ZrSiC2 (space group P3m1), -0.8% equibiaxial strain in (0001)
functional: r²SCAN
strain normal to the (0001) plane: 0.392 %

Ti2MnSn (space group Fm-3m)
functional: GGA-PBE
remark: doubtful
volume: 16 Å³ per atom

FeCoSn2 (space group P2/m)
functional: r²SCAN
remark: doubtful: it includes the strain energy of another functional's geometry
energy of formation: 0.1 eV per atom

La4AgHgCu2Sb8 (space group I-42m), -3% [001] uniaxial strain
functional: PET-MAD-S 1.6 (machine-learned potential)
volume: 26 Å³ per atom

WTiO4 (space group Cmmm), -1.5% equibiaxial strain in (100)
functional: GGA-PBE
volume: 11 Å³ per atom

Pt2Ga3 (space group P-3m1)
functional: GGA-PBEsol
remark: doubtful
density of states within about 0.2 eV of the Fermi level: 0.231 states/eV per atom

alpha-quartz GeO2 (space group P3221)
functional: GGA-PBEsol
static permittivity: 6
observed: GeO2 (P42/mnm): static permittivity = 14.5 (single crystal, in the basal plane, infrared reflectance)

MgZnO2 (space group Cm), -1.2% [010] uniaxial strain
functional: GGA-PBE
remark: doubtful
hole mass (harmonic mean over directions): 0.833 m_e

AuCdGe8 (space group Cmmm)
functional: GGA-PBE
computed band gap: 0.0 eV

L12 La3In (space group Pm-3m), -2% equibiaxial strain in (110)
functional: r²SCAN
volume: 32 Å³ per atom
observed: unstrained La3In (Pm-3m): volume = 32.88 Å³/atom (diffraction)

Sr3HfTiO7 (space group I4mm), +2% biaxial strain in the (110) plane
functional: r²SCAN
mean electron mass: 0.73 electron masses

Co3Ag3Al2 (space group Fmmm)
functional: EAM (force field)
bulk modulus: 144 GPa

GaAl2N3 (space group C222), +3% biaxial strain in the (100) plane
functional: r²SCAN
longest distance from N to its first shell of neighbours: 1.971 Å
strain normal to the (100) plane: -3.413 %

TaNbC (space group P3m1), -1% [1-100] uniaxial strain
functional: PET-OMAD-S (machine-learned potential)
energy relative to the unstrained cell: 1.214 meV/atom
uniaxial stress, positive in tension: -2.660 GPa

Ba2ZrTiO6 (space group P4/mmm)
functional: GGA-PBE
remark: doubtful
hole mass (harmonic mean over directions): 1.201 m_e

WRuO4 (space group Cmmm), -1% equibiaxial strain in (010)
functional: GGA-PBE
volume: 11 Å³ per atom